When HfN (Fm-3m) is measured, the Debye temperature is 421 K (B1, calorimetric, computed per mole of metal atoms, not per mole of all atoms, low-temperature specific heat). rock-salt HfN was studied in DFT (LDA), where its longitudinal speed of sound equals 6.11 km/s, its transverse speed of sound equals 3.49 km/s and its Debye temperature equals 508 K.

As measured, Zn2BaAs2 (tetragonal ThCr2Si2-type (beta), I4/mmm) has a band gap of 0.23 eV (ceramic, four-probe dc conductivity). α-Zn₂BaAs₂ (structure relaxed at the r²SCAN level) was studied in G0W0 from PBE, where its calculated band gap equals 0.83 eV.

Experiment gives Ta2SrO6 (Pnma) a volume of 13.12 Å³/atom (diffraction). α-Ta₂SrO₆ was studied in optB86b-vdW, where its volume equals 13.2 Å³ per atom.

In the lab, OsNaO3 (Pnma) shows an ordered moment of 1 μB (perovskite, for Os). OsNaO₃ [#62] was studied in AM05, where its spin moment of Os equals 0.57 μB.

Experiment gives CoFe2Si (F-43m) a = 5.64 Å (polycrystal, 295 K, powder X-ray diffraction). Within DFT-PBEsol, inverse Heusler CoFe₂Si [#216] is found to have a lattice constant a of 5.535 Å.

Experimentally, InAgS2 (I-42d) has a volume of 24.16 Å³/atom (diffraction). Within BEEF-vdW, chalcopyrite InAgS₂ is found to have a volume of 25.9 Å³ per atom.

Within r2SCAN, corrected for spin-orbit coupling, double perovskite EuBa₂SbO₆ is found to have a formation energy of -2.75 eV per atom.

When WAg2O4 (Pnn2) is measured, the optical gap is 3.22 eV (at an unstated temperature, on a commercial sample). WAg₂O₄ [#34] (structure relaxed at the r²SCAN level) was studied in B3LYP, where its calculated least direct gap equals 3.27 eV.

Experiment gives AlTi2N (P63/mmc) a bulk modulus of 169 GPa (MAX phase). AlTi₂N [#194] was studied in r2SCAN, Reuss's bound at 300 K, where its bulk modulus equals 161 GPa.

scheelite-type MoBaO₄ was studied in DFT-r2SCAN, where its elastic constant C33 equals 85.5 GPa, its elastic constant C44 equals 28.4 GPa and its elastic constant C66 equals 33.9 GPa.

MnBi₂Te₄ [#166] was studied in SCAN, Reuss's bound, as under hydrostatic pressure, where its bulk modulus equals 22 GPa.

In experiments on MgF2 (P42/mnm), the formation enthalpy is -3.8839 eV/atom (sellaite, 298.15 K). rutile MgF₂ was studied in r2SCAN+D3, where its formation energy equals -3.86 eV per atom.

When ZnMn2As2 (P-3m1) is measured, a = 4.099, c = 6.572 Å (diffraction). ZnMn₂As₂ [#164] was studied in optB88-vdW, where its lattice constant a equals 3.945 Å and its lattice constant c equals 6.679 Å.

Experiment gives CdMg3 (P63/mmc) a Debye temperature of 290 K (calorimetric, low-temperature limit). D019 CdMg₃ was studied in DFT-PBEsol, where its longitudinal speed of sound equals 4.51 km/s, its transverse speed of sound equals 2.48 km/s and its Debye temperature equals 297 K.

When RbCl (Fm-3m) is measured, the C44 is 4.7 GPa (cubic, 298 K). rock-salt RbCl [#225] was studied in revTPSS, where its elastic constant C33 equals 31.5 GPa, its elastic constant C44 equals 5.1 GPa and its elastic constant C66 equals 5.1 GPa.

As measured, WO3 (P21/c) has a = 7.297, b = 7.528, c = 7.68 Å (monoclinic, powder, P21/n setting, XRD Rietveld refinement, on the paper's own axes). Within SCAN, gamma-WO₃ is found to have a lattice constant a of 7.268 Å, a lattice constant b of 7.532 Å, a lattice constant c of 10.524 Å and a cell angle β of 132.89 degrees.